formula	symmetry	system	experimental value	functional	result
W4Ta	C2/m, No. 12	biaxially strained by -2.4% in the (001) plane	-	EAM (force field)	volume 15.8 Å³ per atom
Ba2H3NO6	P-62m, No. 189	-	volume = 13.09 Å³/atom (150 K, diffraction)	PBE+D3(BJ)	volume 13.4 Å³ per atom
ScInAlN3	P3m1	+3.6% shear strain between [1-100] and [0001]	-	DFT (PBE)	mean distance to the nearest neighbour 2.158 Å; shortest distance from In to its first shell of neighbours 2.243 Å; longest distance from In to its first shell of neighbours 2.364 Å
CuRbTe	P4/nmm, No. 129	biaxially strained by +1% in the (001) plane	-	PET-OMAD-S (machine-learned potential)	volume 28.5 Å³ per atom
TiAl2BaO6	R32, No. 155	-	-	RPBE	calculated smallest direct gap 1.694 eV
Nb3AsP2	Fdd2, No. 43	-	-	DFT-LDA	energy relative to the C2 order 4.651 meV/atom
Ga2Al3BN6	Cm	-	-	DFT (PBEsol)	mean electron effective mass 0.32 electron masses
LuNiBi	F-43m	on the lattice of LuNiSb	-	PET-OMat-S+D3(BJ) (machine-learned potential)	longitudinal speed of sound in a polycrystal 4.199 km/s; transverse speed of sound in a polycrystal 2.426 km/s; elastic Debye temperature 297.1 K
ordered Mg0.25Zn0.75S	Pm, No. 6	-	-	DFT (r2SCAN)	volume 20.3 Å³ per atom
HfSi3C4	P3m1, No. 156	under 5 GPa pressure	-	DFT (r2SCAN)	calculated smallest direct gap 1.602 eV
GaAlNP	Pmm2	-	-	DFT (PBEsol)	formation energy -0.52 eV per atom
AlGa3O6	R3	-	-	DFT (PBE)	formation energy -2.09 eV per atom
ordered W0.375Mo0.625N	P3m1, No. 156	under 4 GPa pressure	-	DFT (PBEsol)	volume 9.8 Å³ per atom
ordered PbGe0.25Sn0.75	Cm, No. 8	-	-	r2SCAN+rVV10	density of states within about 0.2 eV of the Fermi level 0.161 states/eV per atom
ordered Ta0.5Nb0.5P	Imm2, No. 44	Imm2 atomic arrangement with 17% mixed pairs	-	PET-OMAD-S (machine-learned potential)	shear modulus (Hill average) 100.2 GPa; Young's modulus (Hill average) 255.4 GPa; Poisson's ratio (Hill average) 0.275; longitudinal speed of sound in a polycrystal 5.989 km/s; transverse speed of sound in a polycrystal 3.339 km/s; elastic Debye temperature 443.8 K
ScSi2VO8	I-4m2, No. 119	-	-	RPBE	mean electron effective mass 2.61 electron masses